compound; space group; theory; remark; result; experiment
Cu2BCl6; Ibam; r2SCAN+U+rVV10; -; ΔH_f -0.81 eV atom⁻¹; -
BiCu3S3; P212121; r²SCAN; -; mean atomic volume 19.2 A^3/atom; volume 19.26 Å³/atom (diffraction)
HgMgLi2I6; R3; r2SCAN+rVV10; -; mean atomic volume 32.9 A^3/atom; -
CsGe; I41/acd; r2SCAN shifted to the HSE06 gap; -; "calculated optical absorption onset relative to E_g 0.12 eV; photon energy at which the direct absorption coefficient reaches 10 μm⁻¹ 2.08 eV; 589 nm absorption coefficient due to k-conserving transitions 12 per μm; ideal PCE at 0.5 μm absorber thickness (direct transitions only) 28.5 %"; -
TlNdSe2O8; C2/m; HSE; 4f levels left out; calculated band gap 5.40 eV; -
SrNbP2O8; C2/m; r²SCAN; -; "Néel temperature T_N 5.1 K; magnetic transition temperature (MFA) 39 K; Curie–Weiss θ -37 K; magnon bandwidth 21 meV; spin-wave velocity v_sw (maximum) 16 km s⁻¹"; -
Zr3RhIrAuZn3; P-6; r²SCAN; -; "average net Bader charge per Zr atom 1.65 e; average net Bader charge per Rh atom -1.63 e; average net Bader charge per Ir atom -1.95 e; average net Bader charge per Au atom -1.28 e; average net Bader charge per Zn atom -0.04 e"; -
Pt3AgB; Imm2; r²SCAN; -; "nearest-neighbour Pt–B distance 2.16 Å; nearest-neighbour Ag–Ag distance 2.78 Å"; -
Sn2CaRb2Se4; C2/m; r2SCAN+rVV10; -; "principal component of the electric field gradient at the rubidium site -3.63 ×10²¹ V/m²; quadrupole asymmetry parameter for rubidium 0.50; Rb quadrupolar coupling magnitude 11.7 MHz; highest-frequency Rb NQR line 6.09 MHz; principal component of the electric field gradient at the calcium site 0.56 ×10²¹ V/m²; quadrupole asymmetry parameter for calcium 0.95"; -
GaAu5Mg; P4/mmm; r²SCAN; -; "optical dielectric constant (real part, 633 nm) -20; dielectric loss factor ε″ at 633 nm wavelength 11"; -
NiCo2Sc5; I4/mcm; r²SCAN; -; "Co magnetic moment -0.70 μB; Ni magnetic moment -0.05 μB"; -
InRu5Ti4; P4/mmm; r²SCAN; metallic, and in good metals electrons carry most of the heat; "ratio of bulk modulus to shear modulus 2.00; v_l 6.32 km s⁻¹; v_t 3.46 km s⁻¹; v_m 3.86 km s⁻¹; T_Debye 468 K; glass limit of κ_lat 1.2 W m⁻¹ K⁻¹"; -